First-principles data

crystal & symmetry & system & measured & functional & remark & result \\
\hline
Ge5C3 & #160 & on the lattice of Si5C3 & - & DFT-r2SCAN & - & lowest optical-branch frequency at the BZ center (negative for an imaginary mode) 25.89 cm-1 \\
CdGa2O4 & #111 & +1.2% biaxial strain in the (001) plane & - & r2SCAN+D4 & without LO-TO splitting & maximum zone-center phonon frequency (no LO-TO splitting) 685 cm-1 \\
Pb5SSe2Te2 & #160 & - & - & DFT-PBEsol & - & heat of formation -0.47 eV/atom \\
MgH2 & Pnma & - & - & GLLB-SC & - & calculated Eg^dir 5.858 eV \\
ZnMoN2 & #186 & +3% biaxial strain in the (10-10) plane, other dimensions held & - & DFT-r2SCAN & - & average distance from each atom to its closest neighbor 2.032 Å; minimum first-shell distance around Zn 1.943 Å; largest Zn–ligand distance in the first coordination shell 2.196 Å \\
In5GaP4Bi2 & #156 & - & - & DFT-PBEsol & - & volume 28.2 Å³/atom \\
fct FePt & - & - & - & DFT-r2SCAN & - & lowest optical-branch frequency at the BZ center (negative for an imaginary mode) 159.1 cm-1 \\
Cs2KRhCl6 & Fm-3m & - & - & DFT-r2SCAN & - & lowest optical-branch frequency at the BZ center (negative for an imaginary mode) 32.64 cm-1 \\
YScCu4 & C2/m & - & - & DFT-PBEsol & - & average nearest-neighbor distance at the 10-coordinate Cu site 2.765 Å \\
Pt3In & #139 & - & - & MACE-MPA-0 (machine-learned potential) & without LO-TO splitting & maximum zone-center phonon frequency (no LO-TO splitting) 161 cm-1 \\
In4Al3As2Sb5 & #160 & - & - & vdW-DF-cx & doubtful: it includes the strain energy of another functional's geometry & heat of formation -0.12 eV/atom \\
YLuCo4Ge4 & #65 & - & - & HISS & - & volume 15.0 Å³/atom \\
InGa5Sb6 & #156 & -1% biaxial strain in the (10-10) plane & - & DFT-r2SCAN & - & lattice parameter c 21.46 Å; theoretical density 5.614 g/cm3; average distance from each atom to its closest neighbor 2.656 Å; minimum first-shell distance around In 2.745 Å; largest In–ligand distance in the first coordination shell 2.807 Å; (10-10) out-of-plane strain 0.576 % \\
SrSnO3 & #74 & - & SrSnO3 (Pnma): volume = 13.07 Å³/atom (diffraction) & DFT-HSE06 & - & volume 13.2 Å³/atom \\
D022 TiAl3 & - & - & - & DFT-PBEsol & - & density of states within about 0.2 eV of the Fermi energy 0.434 states/eV per atom; mean Fermi velocity ⟨vF⟩ 4.646 10⁵ m/s \\
CoCu3Al2 & Cmmm & - & - & DFT-PBEsol & without LO-TO splitting & maximum zone-center phonon frequency (no LO-TO splitting) 338 cm-1 \\
Y2O3 & R-3c & - & Y2O3 (Ia-3): shear modulus = 66.3 GPa (single crystal, 295 K, Brillouin spectroscopy), Young's modulus = 174 GPa (ceramic) & PET-OMAD-S (machine-learned potential) & - & VRH shear modulus G 83.66 GPa; Young's modulus (Voigt–Reuss–Hill average) 210.4 GPa; C11 273.8 GPa; C12 142.1 GPa; C13 60.78 GPa; C33 245.0 GPa \\
Hf5Ru3 & P4/mmm & - & - & DFT-r2SCAN & - & density of states within about 0.2 eV of the Fermi energy 0.641 states/eV per atom \\
MoN & P63/mmc & - & MoN (P63mc): volume = 10.01 Å³/atom (diffraction) & PET-OMAD-S (machine-learned potential) & - & volume 9.8 Å³/atom \\
AlSeF & C2/m & - & - & rVV10 & - & lowest optical-branch frequency at the BZ center (negative for an imaginary mode) 33.36 cm-1 \\
Ca2GeO4 & Pbam & - & - & vdW-DF-cx & - & calculated Eg^dir 2.748 eV \\
MgSe2 & #166 & - & - & DFT-PBEsol & - & calculated band-gap energy 0.00 eV \\
Zr2S & P63/mmc & - & - & DFT (LDA) & - & density of states within about 0.2 eV of the Fermi energy 0.429 states/eV per atom \\
LiFeHf2O6 & R3 & on the lattice of LiFeTi2O6 & - & DFT-r2SCAN & - & lowest optical-branch frequency at the BZ center (negative for an imaginary mode) 136.8 cm-1 \\
Nb2Ta3 & #12 & - & - & HISS & without LO-TO splitting & maximum zone-center phonon frequency (no LO-TO splitting) 188 cm-1 \\
HfZrGe2O8 & #8 & at 20 GPa & - & r2SCAN+SOC & - & volume 11.2 Å³/atom \\
Sr2TiNbO6 & I4/m & +1% uniaxial strain along [110] & - & AM05 & - & density of states within about 0.2 eV of the Fermi energy 0.211 states/eV per atom \\
Ir2CuZn & P4mm & +0.75% uniaxial strain along [100] & - & MACE-MPA-0 (machine-learned potential) & - & lowest optical-branch frequency at the BZ center (negative for an imaginary mode) 105.8 cm-1 \\
CaO & #186 & - & CaO (Fm-3m): volume = 13.92 Å³/atom (298 K, diffraction) & DFT-PBEsol & - & volume 17.3 Å³/atom \\
Mg2ZnO3 & #139 & -1.6% uniaxial strain along [001] & - & DFT-r2SCAN & - & unit cell dimension a 3.004 Å; lattice parameter c 12.46 Å; theoretical density 4.787 g/cm3; average distance from each atom to its closest neighbor 2.071 Å; minimum first-shell distance around O 2.064 Å; largest O–ligand distance in the first coordination shell 2.124 Å \\
L12-ordered CoPt3 & - & -3% biaxial strain in the (001) plane & - & DFT-r2SCAN & without LO-TO splitting & maximum zone-center phonon frequency (no LO-TO splitting) 218 cm-1 \\
PbZnSnS3 & #156 & - & - & MACE-MPA-0 (machine-learned potential) & doubtful: it relaxed to a cell whose proportions differ from the given one's by over 8% & volume 25.3 Å³/atom \\